DFT results

Formula, Symmetry, Theory, Result, experiment
ClF5, "Cmc2_1, No. 36", r2SCAN+rVV10, enthalpy of formation -0.72 eV/atom, -
Ni2Sr3O6, "I4/mmm, No. 139", r2SCAN, shear modulus 66 GPa; tensile modulus 168 GPa, -
V3HfO9, "Ama2, No. 40", r2SCAN+U, enthalpy of formation -2.66 eV/atom, -
FeGdB4, "Pbam, No. 55", r2SCAN, max. atomic moment 6.96 μ_B; magnetic polarization J 1.09 T; spin polarization ratio at the Fermi energy (absolute value) 21 %; E(lowest non-FM order) − E(FM) -28 meV per magnetic atom, -
Br3Cl, "P-1, No. 2", rev-vdW-DF2, D_calc 3.53 g/cm³; energy relative to the most stable decomposition products 28 meV atom⁻¹, -
forsterite (Mg2SiO4), -, r2SCAN+rVV10, volume 10.2 Å^3/atom, volume 10.34 Å³/atom (diffraction)
monoclinic GaTe, C2/m, "a photovoltaic cell's simulation (drift-diffusion, with HSE06's gap and AMSET on r2SCAN's bands)", PCE under a 405 nm laser 34.3 %; PV cell fill factor under monochromatic laser light at 405 nm 86 %; short-circuit current per unit incident power under 405 nm laser illumination 323 mA/W; Voc (405 nm laser) 1.24 V, -
monoclinic Cr5Te8, "C2/m, No. 12", "PBEsol+DMFT at 600 K with a fixed double counting, paramagnetic", calculated paramagnetic-phase band gap from dynamical mean-field theory 0.0 eV; largest equal-time local moment along one axis in DMFT 3.71 μ_B; largest persistent on-site moment along one axis in the paramagnetic DMFT solution 3.50 μ_B, -